Calculated properties

| formula | symmetry | system | theory | remark | result | observed |
|---|---|---|---|---|---|---|
| HfVSi | F-43m | - | DFT-PBE | - | lowest optical phonon at the zone centre (negative if imaginary) 176.2 cm⁻¹ | - |
| Ni2VSi | Pmm2 | - | PW91 | - | volume 11.7 Å³/atom | - |
| hcp Ag | P63/mmc | -2% biaxial strain in the (0001) plane | DFT (r2SCAN) | - | density of states within about 0.2 eV of the Fermi level 0.271 states/eV per atom; mean Fermi velocity 14.10 10⁵ m/s; mean in-plane stress, positive in tension -3.710 GPa | - |
| rock-salt tin selenide | - | - | DFT-PBE | - | volume 27.7 Å³/atom | volume = 27.27 Å³/atom (diffraction) |
| Ba2LaNbO6 | C2/m, monoclinic | (001) in-plane biaxial strain of -3.6% | PW91 | - | mean electron mass 0.82 m_e | - |
| W12Pt2AgAl | P2/m, monoclinic | - | MACE-MPA-0 (machine-learned potential) | without LO-TO splitting | top optical phonon 304 cm-1 | - |
| Si2GeSn | P3m1, trigonal | - | DFT-PBEsol | - | density of states within about 0.2 eV of the Fermi level 0.039 states/eV per atom | - |
| rock-salt titanium nitride | Fm-3m, cubic | - | DFT-PBE | - | elastic constant C44 168.1 GPa; Poisson's ratio (Hill average) 0.223; longitudinal speed of sound in a polycrystal 9.957 km/s; transverse speed of sound in a polycrystal 5.945 km/s; elastic Debye temperature 922.2 K | C44 = 163 GPa (cubic), Poisson's ratio = 0.22 (ceramic), longitudinal speed of sound = 9.4 km/s (Brillouin scattering), transverse speed of sound = 5.72 km/s (Brillouin scattering), Debye temperature = 650 K |
| TaW3S2Se6 | Pm, monoclinic | +0.75% [001] uniaxial strain | DFT (LDA) | - | calculated band gap 0.00 eV | - |
| Ba2TiSnO6 | P4/mmm | at 4 GPa | rigid-ion Morse (force field) | - | volume 13.1 Å³/atom | - |
| HfGe2SiO8 | Pm, monoclinic | using the HfSn2SiO8 cell parameters | DFT-PBEsol | - | hole mass (harmonic mean over directions) 1.683 m_e | - |
| Si2GeN4 | P21/m, monoclinic | - | PET-MAD-S 1.6 (machine-learned potential) | - | energy of formation -0.93 eV/atom | - |
| SrNi5 | P6/mmm, hexagonal | - | DFT (LDA) | doubtful | energy of formation -0.02 eV/atom | - |
| CdZnSeTe | R3m | -1.2% biaxial strain in the (10-10) plane | DFT (LDA) | - | volume 26.7 Å³/atom | - |
| Si3CO8 | C2/m, monoclinic | - | MACE-MPA-0+D3(BJ) (machine-learned potential) | - | volume 7.9 Å³/atom | - |
| Cu2FI | P3m1, trigonal | - | PBE+D3(BJ) | doubtful: it includes the strain energy of another functional's geometry | energy of formation -0.45 eV/atom | - |
| ZnCl2 | C2/m | - | rev-vdW-DF2 | - | mean distance from the Zn site to its 6 nearest neighbours 2.473 Å | - |
| 4H-SiC | P63mc | - | RPBE | - | volume 10.7 Å³/atom | SiC (27-layer polytype, R3m): volume = 10.34 Å³/atom (diffraction) |
| Al4PAs2Sb | Pmm2, orthorhombic | (001) in-plane biaxial strain of +2% | DFT-PBEsol | doubtful | static permittivity 12.4 | - |
| dreyerite (bismuth vanadate) | - | +2.4% [110] uniaxial strain | DFT (LDA) | - | mean electron mass 1.11 m_e | - |
| rock-salt lutetium monotelluride | Fm-3m, cubic | - | DFT-PBE | - | density of states within about 0.2 eV of the Fermi level 0.589 states/eV per atom; mean Fermi velocity 7.746 10⁵ m/s; shear modulus (Hill average) 16.42 GPa; Young's modulus (Hill average) 45.47 GPa; elastic constant C11 167.0 GPa; elastic constant C12 14.80 GPa | - |
| Nb3B4 | Immm, orthorhombic | - | WC | - | density of states within about 0.2 eV of the Fermi level 0.303 states/eV per atom | - |
| WMoTe4 | P-6m2, hexagonal | - | DFT (LDA) | - | lowest optical phonon at the zone centre (negative if imaginary) 27.12 cm⁻¹ | - |
| Pb3Si4C5Ge2 | Cm, monoclinic | - | MACE-MPA-0 (machine-learned potential) | - | lowest optical phonon at the zone centre (negative if imaginary) -27.53 cm⁻¹ | - |